Calculated properties

With mBJ, we obtain for cubic KNaZn2F6 (space group Fm-3m, no. 225) (under an applied pressure of 6 GPa) a computed electronic band gap of 6.81 eV.

With DFT-LDA, we obtain for rhombohedral Mg5Se2Te3 (space group R-3m, no. 166) a computed electronic band gap of 0.38 eV.

Calculations on monoclinic GeSi5N8 (space group Pm, no. 6) (sheared by +6.75% between the [010] and [001] axes) with GFN1-xTB (tight binding) yield a computed electronic band gap of 3.84 eV.

As measured, unstrained CoAl (Pm-3m) has a band gap of 0 eV (metallic, no gap). Calculations on cubic CoAl (space group P213, no. 198) (at the lattice parameters of CoSi) with DFT (PBEsol) yield a computed electronic band gap of 0.00 eV.

Calculations on trigonal MoVSSe3 (space group P3m1, no. 156) ((0001)-plane biaxial strain: -2%) with r2SCAN+rVV10 yield a computed electronic band gap of 0.00 eV.

Experimentally, In0.5Ga0.5N (alloy, wurtzite, P63mc) has a band gap of 1.75 eV (film, 295 K, optical absorption). With HSE06@PBE, we obtain for InGaN2 (space group R-3m) a computed electronic band gap of 1.33 eV.

Calculations on trigonal Pb4AlGa3Si4H4 (space group P3m1, no. 156) with HSE06 hybrid DFT yield a computed electronic band gap of 0.00 eV.

With LDA (VWN), we obtain for trigonal ZrSn4S10 (space group P-3m1, no. 164) ((0001)-plane biaxial strain: +0.8%) a computed electronic band gap of 0.76 eV.

With r2SCAN meta-GGA, we obtain for rhombohedral MgZnSn2O6 (space group R3, no. 146) a computed electronic band gap of 2.73 eV.

With mBJ, we obtain for monoclinic TiGe2O6 (space group C2, no. 5) ((001)-plane biaxial strain: +2.25%, cell clamped out of plane) a computed electronic band gap of 5.38 eV.

Calculations on ScGaN2 (space group I41/amd) with DFT (PBE) yield a computed electronic band gap of 1.54 eV.

As measured, TiO2 (Pbcn) has a band gap of 3.18 eV (powder, nanostructure, valence-loss EELS and UV-VIS diffuse reflectance). Calculations on TiO2-II (space group Pbcn, no. 60) (uniaxial strain ε = +0.8% along [001]) with HSE06 hybrid DFT yield a computed electronic band gap of 4.08 eV.

With HSE03, we obtain for tetragonal PbZrO3 (space group P4mm, no. 99) a computed electronic band gap of 2.98 eV.

With r2SCAN meta-GGA, we obtain for Cd3ZnSe4 (space group Pm) (+2.4% uniaxial strain along [100]) a computed electronic band gap of 1.05 eV.

Experiment gives ZrO2 (Fm-3m) a band gap of 5.8 eV (cubic fluorite, indirect). Calculations on cubic ZrO2 (space group Fm-3m, no. 225) with r2SCAN+rVV10 yield a computed electronic band gap of 3.89 eV.

Calculations on monoclinic Ag3Cu3AlSn (space group Pm, no. 6) ((001)-plane biaxial strain: +3.6%, cell clamped out of plane) with r2SCAN meta-GGA yield a computed electronic band gap of 0.00 eV.